Calculated properties

Calculations on MoW4TaN6 in #187 with PET-MAD-S 1.6 (machine-learned potential) yield a mean atomic volume of 10.2 Å^3/atom.
Calculations on Cr2TaTiC4 in #166 with PBEsol yield a mean atomic volume of 9.3 Å^3/atom.
With rVV10, we obtain for Hf2S3Se in Cm a mean atomic volume of 28.6 Å^3/atom.
Calculations on C6H6F8O6 in #15 (at 2 GPa) with LDA yield a mean atomic volume of 8.6 Å^3/atom. When C6H6F8O6 (C2/c) at ambient pressure is measured, the volume is 11.06 Å³/atom (293 K, diffraction).
With PBEsol, we obtain for Sn5S2SeTe2 in #166 a mean atomic volume of 27.0 Å^3/atom.
Calculations on Ir3MnNb2 in #65 (spins parallel) with LDA (remark: doubtful) yield a mean atomic volume of 14.2 Å^3/atom.
Calculations on Ni3CoTi4 in #8 (Cm order with 25% unlike pairs) with r2SCAN+rVV10 yield a mean atomic volume of 13.2 Å^3/atom.
Calculations on Na2CN2 in #12 with LDA yield a mean atomic volume of 12.1 Å^3/atom.
Calculations on Sb2S3 in P21/m with r2SCAN+D4 yield a mean atomic volume of 25.3 Å^3/atom. Experiment gives Sb2S3 (Pnma) a volume of 24.33 Å³/atom (225 K, diffraction).
With PBEsol, we obtain for SnCdCu2Te4 in #121 (+3% uniaxial strain along [100]) a mean atomic volume of 29.7 Å^3/atom.
With PBEsol, we obtain for IrZrLiSi in #216 a mean atomic volume of 14.6 Å^3/atom.
Calculations on TiPt2SSe5 in P3m1 (+2% biaxial strain in the (0001) plane) with r2SCAN+D3(BJ) yield a mean atomic volume of 21.4 Å^3/atom.
Calculations on Ni3Ta2 in #129 (+0.5% biaxial strain in the (001) plane) with r²SCAN yield a mean atomic volume of 13.6 Å^3/atom.
Calculations on FePd4Ni4 in I4/mmm (+1.5% biaxial strain in the (110) plane) with PBEsol yield a mean atomic volume of 12.6 Å^3/atom.
Calculations on Co3Ir2 in #139 with PBEsol yield a mean atomic volume of 12.0 Å^3/atom.
Calculations on BeP2 in #14 (at 10 GPa) with SevenNet-l3i5+D3(BJ) (machine-learned potential) yield a mean atomic volume of 14.2 Å^3/atom.